Simulation summary

compound, symmetry, case, lab value, method, result
Li2NbBiO6, R-3, +1.5% biaxial strain in the (0001) plane, -, SevenNet-0 (machine-learned potential), "energy relative to the unstrained cell 2.872 meV/atom; mean in-plane stress, positive in tension 2.595 GPa"
tausonite (SrTiO3), -, uniaxial strain ∥ [111]: -3%, -, GGA-PBEsol, "energy relative to the unstrained cell 9.914 meV/atom; uniaxial stress, positive in tension -8.889 GPa"
ordered NaBr0.75Cl0.25, Pm-3m, -1% (001) biaxial strain, -, SCAN, theoretical band gap 5.3 eV
LiMnVF6, P42nm, -, "volume = 11.72 Å³/atom (293 K, diffraction)", r²SCAN, volume 11 Å³/atom